Simulation summary

According to rSCAN, monoclinic H4CoO2Cl2 (C2/m) has a volume of 11.8 A^3/atom. Measurements on it find a volume of 12.02 Å³/atom (5 K, diffraction).
At the PET-OMat-S (machine-learned potential) level, tetragonal SrNbO3 (P4/mbm) (+0.8% [001] uniaxial strain) shows a volume of 13.6 A^3/atom. Experiment gives unstrained SrNbO3 (Pnma) a volume of 13.07 Å³/atom (diffraction).
At the PET-OMat-S+D3(BJ) (machine-learned potential) level, trigonal ordered WSe1.25Te0.75 (P3m1) shows a volume of 21.6 A^3/atom.
At the PBE level, trigonal CdAl2CSi (P3m1) (P = 3 GPa) shows a volume of 17.0 A^3/atom.
At the PET-OMat-S (machine-learned potential) level, cubic Ba2YNbO6 (Fm-3m) shows a volume of 15.6 A^3/atom. As measured, it has a volume of 14.99 Å³/atom (diffraction).
According to LAK, cubic Zn2CdPb (F-43m) has a volume of 24.2 A^3/atom.
At the PBE level, SnGeSe4 (Cmmm) shows a volume of 26.6 A^3/atom.
At the r2SCAN level, tetragonal ordered Hf0.2Zr0.8O2 (I4/m) ((100) plane strained biaxially by +1%) shows a volume of 11.1 A^3/atom.
According to PET-OMat-S (machine-learned potential), B4 MgS ((0001) plane strained biaxially by +0.8%) has a volume of 23.3 A^3/atom. Measurements on unstrained MgS (Fm-3m) find a volume of 17.61 Å³/atom (diffraction).
At the LDA level, LaTi3Si4 (Pm) (-1.2% biaxial strain in the (010) plane) shows a volume of 16.6 A^3/atom.
According to vdW-DF, erlichmanite (OsS2) has a volume of 16.0 A^3/atom. In the lab, it shows a volume of 14.79 Å³/atom (diffraction).
At the PET-OMat-S+D3(BJ) (machine-learned potential) level, monoclinic InSc5GaN7 (Cm) shows a volume of 11.2 A^3/atom.
According to SevenNet-l3i5 (machine-learned potential), cubic ErZnPb (F-43m) ((001) plane strained biaxially by -3%) (remark: not the ground state) has a volume of 23.7 A^3/atom.
According to PBEsol, hexagonal CuC6 (P6/mmm) has a volume of 8.8 A^3/atom.
At the PET-OMAD-S (machine-learned potential) level, NbGe2 (I4/mmm) (started as MoSi2 type) shows a volume of 16.0 A^3/atom.
According to PET-OMat-S (machine-learned potential), Ti4CN3 (Pm-3m) (+0.5% uniaxial strain along [110]) has a volume of 9.8 A^3/atom.